{"compound": "cubic TaNiGa", "space_group": "F-43m", "method": "r2SCAN", "calculated band gap [eV]": 0.54}
{"compound": "orthorhombic Cu2GaAlO4", "space_group": "Pbcn", "method": "HSE06", "calculated band gap [eV]": 2.98, "expt.": "CuAl0.5Ga0.5O2 (alloy, R-3m): band gap 2.84 eV (optical absorption)"}
{"compound": "monoclinic Sm4Be2Al2O11", "space_group": "C2", "method": "TASK", "remark": "4f levels left out", "calculated band gap [eV]": 5.12}
{"compound": "tetragonal Sc2Ru", "space_group": "I4/mmm", "method": "r2SCAN", "calculated band gap [eV]": 0.00}
{"compound": "YIn30MoSe40S8", "space_group": "P1", "method": "r2SCAN+rVV10", "calculated band gap [eV]": 0.34}
{"compound": "KNaLiTlF6", "space_group": "P21", "method": "r2SCAN", "calculated band gap [eV]": 4.21}
{"compound": "trigonal Li17N6H", "space_group": "P31m", "method": "HSE06", "calculated band gap [eV]": 2.65}
{"compound": "orthorhombic ZnBeTe2", "space_group": "Pna21", "method": "an optimally tuned hybrid with spin-orbit coupling", "calculated band gap [eV]": 2.84}
{"compound": "InSiAsO6", "space_group": "P-31c", "method": "r2SCAN", "calculated band gap [eV]": 3.47}
{"compound": "orthorhombic Cs3KW2S8", "space_group": "Pbcn", "method": "HSE06+D3", "calculated band gap [eV]": 2.92}
{"compound": "trigonal GaGeS2", "space_group": "P-3m1", "method": "HSE06", "calculated band gap [eV]": 0.74}
{"compound": "monoclinic K3IrO5", "space_group": "C2/m", "method": "HSE06", "calculated band gap [eV]": 2.28}
{"compound": "monoclinic LiAgSiS3", "space_group": "P21/c", "method": "r2SCAN+rVV10", "calculated band gap [eV]": 3.08}
{"compound": "tetragonal ordered Cd0.5Zn0.5F2", "space_group": "I41/a", "method": "r2SCAN", "calculated band gap [eV]": 4.21}
{"compound": "orthorhombic Ga(NH2)F2", "space_group": "P212121", "method": "HSE06", "calculated band gap [eV]": 5.84}
{"compound": "tetragonal ordered AlAs0.75P0.25", "space_group": "I-42m", "method": "HSE06", "calculated band gap [eV]": 2.01}
{"compound": "cubic Rb2Sn2O3", "space_group": "I213", "method": "HSE06", "calculated band gap [eV]": 2.12}
{"compound": "triclinic CaBi7V8O32", "space_group": "P1", "method": "HSE06", "calculated band gap [eV]": 1.23}
{"compound": "YTi2O5F", "space_group": "Pnma", "method": "HSE06", "calculated band gap [eV]": 4.68}
{"compound": "monoclinic SrCa5Ge2Se4S4", "space_group": "Cm", "method": "G0W0 with spin-orbit coupling", "calculated band gap [eV]": 2.08}
{"compound": "orthorhombic ordered Hf0.75Zr0.25Ni", "space_group": "Imm2", "method": "r2SCAN", "calculated band gap [eV]": 0.00}
{"compound": "SrIn2P2", "space_group": "P63/mmc", "method": "HSE06", "calculated band gap [eV]": 1.02}
{"compound": "NiGa16TiSn6O40", "space_group": "P1", "method": "r2SCANh", "calculated band gap [eV]": 2.54}
{"compound": "olivine-type Ca2SnS4", "method": "r2SCAN+rVV10", "calculated band gap [eV]": 2.77, "expt.": "Ca2SnS4 (orthorhombic): band gap 2.32 eV"}
{"compound": "monoclinic NaLiSn2N2", "space_group": "Cm", "method": "HSE06", "calculated band gap [eV]": 1.67}
{"compound": "monoclinic Sr2Ru3O8", "space_group": "C2/m", "method": "HSE06", "calculated band gap [eV]": 1.90}
{"compound": "Sc3Hf2TiC4", "space_group": "C2/m", "method": "r2SCAN", "calculated band gap [eV]": 0.00}
{"compound": "triclinic GeTa2O6", "space_group": "P-1", "method": "HSE06", "calculated band gap [eV]": 3.35}
{"compound": "tetragonal TlAgMgHgSe4", "space_group": "I-4", "method": "HSE06", "calculated band gap [eV]": 0.62}
{"compound": "Sr3Ta2O8", "space_group": "Pc", "method": "HSE06", "calculated band gap [eV]": 5.78}
{"compound": "triclinic CeHf3O8", "space_group": "P1", "method": "HSE06", "calculated band gap [eV]": 3.67}
{"compound": "triclinic Mg4TiN4", "space_group": "P-1", "method": "r2SCANh", "calculated band gap [eV]": 2.87}